vdW-DF-cx predicts that a neutral Mn vacancy in pyrochlore Y2Mn2O7 (44-atom cell, from the pure elements) (remark: doubtful: it includes the strain energy of another functional's geometry) has a ΔE_f of 9.79 eV.
HSE06@PBE predicts that the (010) monoclinic AlGaAs2 surface in Cm (6.0 Å film) has an E_vac − E_VBM of 5.77 eV.
r2SCAN+SOC gives the (001) surface of PaC2 in I4/mmm (12.2 Å film) (remark: doubtful: it includes the strain energy of another functional's geometry) a surface energy γ of 1.69 J/m^2.
DFT (LDA) gives a neutral Pd-on-Ti antisite in monoclinic TiPtPd2Si4 in Pm (32-atom cell) a mean outward displacement of first-shell atoms from the defect site of 0.014 angstrom and a maximum host-atom displacement of 0.169 angstrom.
In experiments on Si3N4 (phase not stated), the mean surface energy is 1.8 J/m² (clean powder). DFT-PBE gives the (0001) surface of β-Si3N4 in P63/m (7.3 Å film) (remark: doubtful: it includes the strain energy of another functional's geometry) a surface energy γ of 2.70 J/m^2.
DFT-PBE predicts that In substituting for Si in 3C-SiC in F-43m (1 in 27) has a substitution energy E_sub of 4.50 eV.
DFT-PBE predicts that Ge5C3 in P-43m has a cell volume per atom of 14.9 Å3/atom.
In the lab, Al (fcc, Fm-3m) shows a vacancy formation energy of 0.67 eV (weighted average of published experiments). DFT-PBE gives a neutral monovacancy in Al (27-atom cell, from the pure elements) (remark: doubtful) a ΔE_f of 0.61 eV.
r2SCAN+rVV10 predicts that orthorhombic Mo2WO9 in Cmmm has a θ_D from the mean sound velocity of 655.6 K.
DFT (r2SCAN) gives Hf substituting for Ta in trigonal TaSi2 in P3_112 (1 in 9) a lattice constant a of 4.798 angstrom, a c of 6.584 angstrom, a mean dopant–neighbour distance over the 10 closest atoms of 2.730 angstrom and a relative change in volume per atom of 1.042 %.
DFT-PBEsol gives the (110) tetragonal Pb3S2Se surface in I4/mmm (6.0 Å film) a surface energy γ of 0.18 J/m^2.
As measured, bulk BAs (zinc blende, F-43m) has a smallest direct gap of 4.12 eV (300 K, spectroscopic ellipsometry). r2SCAN+D3(BJ) predicts that the (110) surface of cubic BAs in F-43m (15.2 Å film) has a computed E_g (direct) of 1.738 eV.
optB88-vdW gives Fe7Co5NiPt in Amm2 a near-Fermi-level density of states (DOS, window half-width ≈ 0.4 eV) of 0.946 states/eV per atom, a DOS spin polarization near E_F of -63.35 % and a largest local spin magnetic moment μ_spin of 2.773 μ_B.
DFT-PBE predicts that a neutral B vacancy in AlB2-type MgB2 in P6/mmm (24-atom cell) has a near-Fermi-level density of states (DOS, window half-width ≈ 0.4 eV) of 0.193 states/eV per atom.
DFT-PBEsol gives a neutral H interstitial defect in orthorhombic WIrO4 in Cmmm (24-atom cell) a near-Fermi-level density of states (DOS, window half-width ≈ 0.4 eV) of 0.273 states/eV per atom.
DFT-PBE predicts that rhombohedral In2GaAlO6 in R3 has a lattice constant a of 5.262 angstrom and a c of 13.80 angstrom.
DFT-PBEsol gives the (010) orthorhombic Hf2NiCu surface in Amm2 (8.1 Å film) a work function Φ of 3.70 eV.
WC predicts that a free-standing 2D crystal of HfSeTe (remark: doubtful) has a work function Φ of 4.82 eV.
DFT (LDA) gives a (10-10)-oriented film of CaGa2 (about 8 Å thick, with In for the outermost Ga) (remark: doubtful) a near-Fermi-level density of states (DOS, window half-width ≈ 0.2 eV) of 0.546 states/eV per atom.
PBE+D3(BJ) predicts that a free-standing 2D crystal of monoclinic PbMnCl2I2 in P2/m (2 layers) has a largest local spin magnetic moment μ_spin of 4.429 μ_B.
DFT-PBEsol gives a neutral Ge-on-Si antisite in monoclinic GeSiN2O in Cm (30-atom cell) a mean outward displacement of first-shell atoms from the defect site of 0.094 angstrom and a maximum host-atom displacement of 0.176 angstrom.
DFT (r2SCAN) gives a neutral Si vacancy (site 3 of 8) in monoclinic GeSi2 in Cm (24-atom cell, Si-rich) (remark: doubtful) a ΔE_f of 2.80 eV.
DFT-PBE gives the (11-20) trigonal Al3PAs2 surface in P3m1 (7.9 Å film) a surface energy γ of 0.74 J/m^2.
r2SCAN+rVV10 predicts that monoclinic HfZrTiSe6 in Cm (remark: doubtful) has a near-Fermi-level density of states (DOS, window half-width ≈ 0.2 eV) of 0.085 states/eV per atom.